Computed values

At the PW91 level, ordered K0.5Li0.5Te (space group No. 194) (external pressure of 1.5 GPa) shows an average volume per atom of 33.3 Å^3/atom.
At the PBE level, a two-dimensional (2D) nanosheet of CoNiBr4 shows a maximum local spin moment of 2.407 μB.
At the PBE level, Cr3Fe3Sn2 (space group P-6m2) (+2% uniaxial strain along [0001]) shows a strain averaged over the two transverse directions of -0.520 %.
At the PET-OMAD-S (machine-learned potential) level, LiCaAgAl (space group No. 216) (external pressure of 2.5 GPa) (remark: without LO-TO splitting) shows a highest Γ-point phonon frequency of 330 cm^-1.
At the MACE-MPA-0+D3(BJ) (machine-learned potential) level, Li7Au2N3 (space group R-3m) shows a lowest optical phonon frequency at Γ (imaginary shown as negative) of -212.9 cm^-1.
According to LDA, Hf2ZrCr2N5 (space group No. 160) (biaxial ε_∥ = +1.5%, (0001) plane) has a net magnetic moment μ of 0.44 μB per atom.
At the PBE level, MnFeGa2F10 (space group No. 12) (+3% (001) biaxial strain, out-of-plane dimension fixed) shows a net magnetic moment μ of 0.64 μB per atom.
At the PBE+U level, NaNiOF2 (space group No. 2) shows a maximum local spin moment of 2.140 μB.
At the PET-OMAD-S (machine-learned potential) level, Zn5S2Se3 (space group I-4m2) (+1.5% biaxial strain in the (100) plane) shows an average volume per atom of 21.5 Å^3/atom.
At the SevenNet-l3i5 (machine-learned potential) level, Co4AgCu3 (space group No. 139) ([001] axis strained uniaxially by +2.4%) shows an average volume per atom of 12.4 Å^3/atom.
According to GFN1-xTB (tight binding), Mo3ReS8 (space group Pmm2) (-3% biaxial strain in the (010) plane) (remark: doubtful: it relaxed to a cell whose proportions differ from the given one's by over 8%) has a N(E) within ~0.4 eV of E_F of 0.234 states/eV per atom, an E_strained − E_unstrained of 18.71 meV per atom and an average of the two in-plane principal stresses (tension taken as positive) of -5.732 GPa.
At the r2SCAN+rVV10 level, W3MoSe8 (space group P-6m2) (on the lattice of W3MoS8) shows a m_h* (harmonic average over directions) of 0.854 m₀, an arithmetic mean of the Voigt and Reuss shear moduli of 70.67 GPa, an isotropic Young's modulus in the Voigt–Reuss–Hill (VRH) scheme of 174.8 GPa, a c11 of 287.1 GPa and a c12 of 67.44 GPa.
According to rev-vdW-DF2, h-boron nitride ([1-100] axis strained uniaxially by -1.6%) has an average volume per atom of 8.8 Å^3/atom. In the lab, unstrained BN (P63/mmc) shows a volume of 9.04 Å³/atom (diffraction).
According to SevenNet-l3i5 (machine-learned potential), CuS2 (space group Pa-3) (started as P21) (remark: doubtful: it includes the strain energy of another functional's geometry) has an E_form of -0.10 eV atom⁻¹.
According to LDA, ordered CrP0.5Sb0.5 (space group No. 187) (remark: not the ground state) has a N(E) within ~0.2 eV of E_F of 0.792 states/eV per atom, a ⟨v_F⟩ of 2.716 10⁵ m/s, a spin polarisation in the vicinity of the Fermi level of 15.57 % and a maximum local spin moment of 2.605 μB.
According to PBE, VRuSi (space group No. 46) has an average volume per atom of 13.6 Å^3/atom.
At the PBEsol level, ordered Cd0.5Zn0.5O (space group No. 156) ([0001] axis strained uniaxially by -3%) shows an average volume per atom of 13.9 Å^3/atom.
According to LDA+U+SOC, LiLaTi2O6 (space group No. 121) (external pressure of 4.5 GPa) has a theoretical lowest direct bandgap of 2.584 eV.
According to SevenNet-l3i5+D3(BJ) (machine-learned potential), tungsten trisulphide (WS3) (space group No. 129) (external pressure of 0.5 GPa) (remark: doubtful: it relaxed to a cell whose proportions differ from the given one's by over 8%) has an average volume per atom of 28.9 Å^3/atom.
At the PBEsol level, Ru3CoAl6 (space group No. 156) ([1-100] axis strained uniaxially by +1%) shows a unit cell dimension a of 4.154 Å, a cell length c of 10.02 Å, a mass per unit volume of 5.856 g/cm^3, a ⟨d_NN⟩ of 2.469 Å, a shortest bond length from Ru to its first coordination sphere of 2.459 Å and a first-shell Ru bond distance (max.) of 2.863 Å.
At the PBEsol level, Nb3V2CN4 (space group No. 38) (biaxial ε_∥ = +4.5%, (010) plane) shows a N(E) within ~0.2 eV of E_F of 0.417 states/eV per atom, an E_strained − E_unstrained of 83.12 meV per atom and an average of the two in-plane principal stresses (tension taken as positive) of 28.45 GPa.
According to r2SCAN, MgCdZnO3 (space group No. 156) (biaxial ε_∥ = +0.5%, (0001) plane) has an average volume per atom of 13.3 Å^3/atom.
According to LDA, a two-dimensional (2D) nanosheet of ordered In0.5Ga0.5S has an average electron effective mass of 0.21 m₀.
According to PBE, ordered NiGe0.125Si0.875 (space group No. 8) has a unit cell dimension a of 11.30 Å, a unit cell dimension b of 6.720 Å, a cell length c of 5.228 Å, a mass per unit volume of 6.178 g/cm^3, a ⟨d_NN⟩ of 2.296 Å and a lattice parameter β (conventional cell) of 90.06 deg.